DFT results

According to HSE06+D3, H4SnNCl3 (space group R3) (at 4.5 GPa) has a computed band gap of 1.10 eV. At the DFT (r2SCAN) level, TiMo5 (space group P4/mmm) shows a volume of 15.7 Å3/atom. According to DFT (PBEsol), silicon carbide (space group I2_12_12_1) (+1% biaxial strain in the (001) plane, other dimensions held) has a strain energy per atom of 2.746 meV/atom and an average in-plane normal stress (+ tensile, − compressive) of 4.037 GPa. At the DFT (PBEsol) level, Ti2TaBi (space group P4/mmm) shows a bulk modulus of 132 GPa. According to DFT (r2SCAN), TiTaGaC (space group P-3m1) (-1.5% biaxial strain in the (0001) plane) has a softest optical mode frequency at q = 0 (negative if unstable) of 78.70 cm-1. According to HISS, Nb2Rh (space group I4/mcm) has a computed band gap of 0.00 eV. According to DFT (r2SCAN), Ba2Zn3Al (space group Cm) has a DOS within ~0.2 eV of EF of 0.642 states/eV per atom. At the evGW0@PBEsol level, RbIrS2 (space group R3m) shows a computed minimum direct band gap of 2.138 eV. According to DFT (LDA), BaCa2P2 (space group P-3m1) has a computed minimum direct band gap of 1.274 eV. According to DFT (r2SCAN), CuAuAgIn (space group I-4m2) has a ρ_calc of 11.88 g/cm³, a mean nearest-neighbour (NN) spacing of 2.877 Å, a lattice parameter a of 4.078 Å, a c-axis length of 8.122 Å and a Cu-site bond length averaged over the 12 nearest neighbours of 2.879 Å. According to HISS, Al3GaP2As2 (space group Amm2) (+0.8% uniaxial strain along [100]) has a computed band gap of 2.22 eV. At the HISS+SOC level, Y3AsTe2 (space group P-3m1) (-0.75% biaxial strain in the (0001) plane) shows a volume of 27.2 Å3/atom. At the r²SCAN+D3(BJ) level, Sn2S2SeTe (space group P3m1) (+1% uniaxial strain along [1-100], other dimensions held) shows a DOS within ~0.2 eV of EF of 0.178 states/eV per atom, a strain energy per atom of 0.786 meV/atom and a uniaxial tensile stress (negative in compression) of 0.897 GPa. At the HSE06+D3 level, MgTe (space group R-3m) (-2% uniaxial strain along [11-20]) (remark: without LO-TO splitting) shows a highest-frequency Γ mode without LO–TO splitting of 264 cm-1. At the HISS level, SrMgZnIn2 (space group I-4m2) shows a DOS within ~0.2 eV of EF of 0.397 states/eV per atom. According to hybrid DFT (HSE06), HfNbRuZn (space group I4/mmm) has a longitudinal wave velocity of the polycrystalline aggregate of 4.706 km s⁻¹, a polycrystalline transverse sound velocity of 2.244 km s⁻¹ and a Debye temperature derived from elastic moduli of 294.4 K. According to hybrid DFT (HSE06), In4Al4SbAs7 (space group R3m) has a formation energy of -0.42 eV/atom. At the DFT (r2SCAN) level, ordered Ga0.625In0.375P (space group P3m1) shows a ρ_calc of 4.383 g/cm³, a mean nearest-neighbour (NN) spacing of 2.404 Å, a lattice parameter a of 3.960 Å, a c-axis length of 26.24 Å and a P-site bond length averaged over the 4 nearest neighbours of 2.439 Å. At the hybrid DFT (HSE06) level, ordered Sn0.375Si0.125Ge0.5 (space group Amm2) (-0.5% biaxial strain in the (100) plane) shows a strain energy per atom of 0.544 meV/atom and an average in-plane normal stress (+ tensile, − compressive) of -0.667 GPa. According to PET-MAD-S 1.6 (machine-learned potential), Mg4LaY (space group F-43m) has a formation energy of -0.16 eV/atom. At the PET-OMat-S (machine-learned potential) level, ordered Cd0.4Zn0.6Te (space group I-4m2) (remark: without LO-TO splitting) shows a highest-frequency Γ mode without LO–TO splitting of 183 cm-1. According to WC, Al3P2As (space group P3m1) (-0.75% uniaxial strain along [1-100]) has a volume of 21.2 Å3/atom. According to PET-OMat-S (machine-learned potential), Cu4Ni2Sn3Sb3 (space group R32) (+3% biaxial strain in the (11-20) plane, other dimensions held) (remark: without LO-TO splitting) has a highest-frequency Γ mode without LO–TO splitting of 193 cm-1. At the DFT (PBEsol) level, LiSrAs (space group P6_3/mmc) (remark: doubtful) shows a mean clamped-ion dielectric constant of 9.128 and a zero-frequency electronic refractive index (directional average) of 3.021. At the rVV10 level, BiPTe2I2 (space group Pm) shows a computed band gap of 0.65 eV. At the DFT (r2SCAN) level, CdPbSe2 (space group P4/mmm) shows a softest optical mode frequency at q = 0 (negative if unstable) of 20.70 cm-1. At the optB88-vdW level, W2IrRh (space group Cmmm) shows a volume of 15.0 Å3/atom. As measured, unstrained WS2 (P63/mmc) has a volume of 17.68 Å³/atom (diffraction). According to GFN1-xTB (tight binding), 2H-WS2 (space group P63/mmc) (+2% uniaxial strain along [1-100]) (remark: doubtful: it relaxed to a cell whose proportions differ from the given one's by over 8%) has a volume of 17.3 Å3/atom. Experimentally, BaF2 (Fm-3m) has a band gap of 10.5 eV. According to DFT (LDA), barium fluoride (space group P-62m) has a computed band gap of 6.19 eV. According to WC, ErInCu4 (space group F-43m) has a magnetic moment per atom of 0.44 Bohr magnetons per atom. According to HISS, SrY2F8 (space group C2/m) (-1% uniaxial strain along [001]) has a computed minimum direct band gap of 10.62 eV. According to DFT (PBEsol), ordered Ga0.2Al0.8P (space group R3m) has an electron effective mass m* of 0.33 m_e.